Within MACE-MPA-0 (machine-learned potential), Ag3AsO4 [#161] (under uniaxial strain of -1% in the [11-20] direction) is found to have a mean atomic volume of 15.5 Å³/atom. In the lab, unstrained Ag3AsO4 (P-43n) shows a volume of 14.31 Å³/atom (diffraction).
BaSb3 [#14] was studied in SevenNet-0 (machine-learned potential), where its mean atomic volume equals 35.3 Å³/atom.
UPt4B [#191] was studied in MACE-MPA-0 (machine-learned potential), where its mean atomic volume equals 16.5 Å³/atom.
Within r2SCAN, CuAuAl2Se4 [#82] (P = 4 GPa) is found to have a mean atomic volume of 21.7 Å³/atom.